With r²SCAN+rVV10, we obtain for a (011)-oriented surface of CuSbSe (Pnma) a work function of 4.86 eV.
With HSE06, we obtain for Mg₂SeS (R3m) a theoretical least direct gap of 3.77 eV and a theoretical band gap with spin-orbit coupling of 3.63 eV.
Calculations on a neutral S vacancy in olivine-type Mg2SiS4 (Pnma) with r²SCAN yield a change of the net moment by a vacancy of 0.00 μB.
Calculations on alpha-trimagnesium dinitride with DD-RSH-CAM yield a theoretical band gap of 3.34 eV. In the lab, it shows a band gap of 2.8 eV (anti-bixbyite).
With r²SCAN, we obtain for Sr₂Bi₂O₂Te₃ (C2/m) a bulk modulus of 32 GPa.
With r²SCAN, we obtain for Sr₃Cu₃Zn (Cmcm) an energy of formation of -0.07 eV per atom.
Calculations on LiSi₂N₃ (Cmc2₁) with r²SCAN yield a shear modulus of 132 GPa and a Young's modulus of 314 GPa.
With r²SCAN, we obtain for PbPtSe (P2₁3) an energy of formation of -0.46 eV per atom.
With r²SCAN, we obtain for the (104) surface of CuPdS2 (P42/mmc) a work function of 5.40 eV.
With HSE06, we obtain for Ba₃Mo₂O₉ (Cm) a net moment of 0.00 μB per atom.
Calculations on BaBe₂N₂ (I4/mcm) with r²SCAN yield a bulk modulus of 105 GPa.
With r²SCAN, we obtain for Sc₃₂CrSb₃₁ (Im3̄m) a density of 5.78 g/cm³, an energy above competing phases of 424 meV/atom, a cohesive energy of 3.97 eV/atom and a states at Fermi level of 1.02 per eV per atom.
With r²SCAN, we obtain for a (100)-oriented surface of AgPt₅S₈ (F4̄3m) a surface energy of 0.57 J/m².
With r²SCAN, we obtain for Pd₃Au₅ (Cmmm) a net moment of 0.00 μB per atom.
Calculations on MoSBr (F4̄3m) with the study of doping limits (r²SCAN, against HSE06's band edges) yield a n-type doping limit below the conduction-band bottom of -0.257 eV and a p-type doping limit above the valence-band top of -0.45 eV.
Calculations on a (013)-oriented surface of Y₂ZrCo₂ (Immm) with r²SCAN yield a work function of 3.40 eV.
With r²SCANh, we obtain for corundum-type diindium trioxide (R3̄c) a theoretical band gap of 2.68 eV. In experiments on it, the band gap is 3.0 eV (corundum type, approximate).
Calculations on a (001)-oriented surface of ScZr₂Co (Pnma) (spin-unpolarized) with r²SCAN yield a work function of 3.88 eV.
With r²SCANh, we obtain for wurtzite-derived magnesium germanium nitride a theoretical band gap of 4.14 eV. In experiments on MgGeN2 (Pna21), the band gap is 4.28 eV (film, optical transmittance).
With PBEsol, we obtain for CaRhBi (Pnma) an energy of formation of -0.58 eV per atom.
With r²SCAN+rVV10, we obtain for AlHF2 (C2/c) a depth of the self-trapped hole's level of 4.51 eV, a hole self-trapping energy of 1.81 eV and a hole hopping barrier of 0.554 eV.
With r²SCAN+rVV10, we obtain for MnGa15Bi8P8 (C2) an energy of formation of -0.18 eV per atom.
Calculations on wurtzite zinc monosulfide with HSE06 yield a theoretical least direct gap of 3.35 eV, a density of 4.05 g/cm³ and an energy above competing phases of -602 meV/atom. In experiments on it, the band gap is 3.91 eV (2H, 2 K, gap at Gamma) and the density is 4.089 g/cm³ (wurtzite 2H, X-ray density).
With r²SCAN, we obtain for a (110)-oriented surface of magnesium germanium diarsenide (MgGeAs₂) (I4̄2d) an adsorption energy of whole H2 in r2SCAN of -0.12 eV.
Calculations on Mg₈V₅O₁₆ (P1̄) with r²SCAN+U yield a net moment of 0.00 μB per atom.
Calculations on a (211)-oriented surface of zinc pyrovanadate (Zn₂V₂O₇) (Fd3̄m) with r²SCAN (remark: perhaps lowered by a distortion) yield a surface energy of 0.50 J/m².
Calculations on a (013)-oriented surface of CoIr₂ (Immm) with r²SCAN yield a work function of 5.35 eV.
Calculations on TmAu (Cmcm) with r²SCAN yield a density of 13.49 g/cm³, an energy above competing phases of -97 meV/atom and a states at Fermi level of 0.67 per eV per atom.
With HSE06, we obtain for Rb2SnSi3O9 (P63/m) a theoretical least direct gap of 6.35 eV.
Calculations on HfBr2F2 (P4/mmm) with HSE06+D3 yield a theoretical least direct gap of 3.93 eV, a theoretical band gap with spin-orbit coupling of 3.73 eV, a density of 4.22 g/cm³ and an energy above competing phases of 97 meV/atom.
Calculations on Si on P's site in LiSn2P3O10 (P21/c) with r²SCAN, against HSE06's band edges yield a defect's deepest level, from the nearer band edge of 2.12 eV and a dopant acceptor level above the valence-band top of 2.12 eV.
Calculations on a neutral oxygen-site vacancy in SrCaRu₂O₆ (Pmc2₁) (oxygen-rich environment) with r²SCAN yield a defect formation energy of 3.71 eV.